| Formula | Space group | System | Functional | Computed electronic band gap [eV] | expt. |
|---|---|---|---|---|---|
| CdTe(001) | Pbca | slab thickness = 8.0 Å | LDA | 1.56 | bulk CdTe (F-43m): band gap 1.45 eV (bulk) |
| TaPtCuZn | F-43m | (110) surface, 4.3 Å film | r2SCAN+D3(BJ)-ATM+SOC | 0.00 | - |
| SrNi2F6 | P-31m | - | WC | 1.48 | - |
| BaAu2GaSi(100) | P4/nmm | slab thickness = 6.8 Å | HSE06 | 0.00 | - |
| In2Al | C2/c | - | PBEsol | 0.00 | - |
| AlB2P2As | - | (100) surface slab, ~9 Å thick, indexed on the ordered crystal's axes | HSE06 | 0.00 | - |
| Sr3Au2Sn(110) | P4/mmm | slab thickness = 5.4 Å | PBEsol | 0.00 | - |
| ZrUS2Se2 | Pmn21 | - | r²SCAN | 0.29 | - |
| Sc4Au2CuGa(11-20) | R-3m | slab thickness = 9.4 Å | HSE06 | 0.00 | - |
| ordered W0.5Mo0.5SeTe | C2/m | atomically thin sheet, thickness 1 layer | r2SCAN+D3(BJ) | 1.41 | - |
| BaCa4Te5 | C2/m | (110) surface, 8.6 Å film | PBEsol | 1.75 | - |
| BaCu2HfSe4(001) | I222 | slab thickness = 12.7 Å | PBEsol | 1.50 | - |
| ordered Cd0.8Zn0.2S0.2Se0.8 | R3m | - | PBEsol | 0.54 | - |
| Li2CN2 | I4/mmm | - | PBEsol | 3.65 | - |
| Ti2NiAl3(10-10) | P63/mmc | slab thickness = 13.2 Å | HSE06 | 0.00 | - |
| ZrTi2MoGe2 | P4mm | - | PBEsol | 0.00 | - |
| Mg2GeO4(001) | Fddd | slab thickness = 10.8 Å | HSE06 | 4.63 | Mg2GeO4 (spinel, Fd-3m): optical gap 5.1 eV (film, spectroscopic ellipsometry) |
| vacancy-ordered double perovskite Cs2TeCl6(111) | - | slab thickness = 18.1 Å | PBE0@PBE | 4.20 | bulk Cs2TeCl6 (Fm-3m): optical gap 2.51 eV (powder, optical absorption edge) |
| NbWMo2C2(001) | P21 | slab thickness = 6.1 Å | HSE06 | 0.00 | - |
| LiTaIrAl | F-43m | (110) surface, 15.1 Å film | vdW-DF-C09 | 0.00 | - |
| Au2Ag7Ga2(110) | C2/m | slab thickness = 4.6 Å | HSE06 | 0.00 | - |
| PbSiC2 | Amm2 | - | SCAN | 0.00 | - |
| SrPtIn | - | (001) surface slab, roughly 14 angstroms thick, using the ordered phase's crystallographic axes, outermost platinum atoms replaced by nickel | HSE06 | 0.00 | - |
| SrPd2In | P63/mmc | (10-10) surface, 4.0 Å film | HISS | 0.00 | - |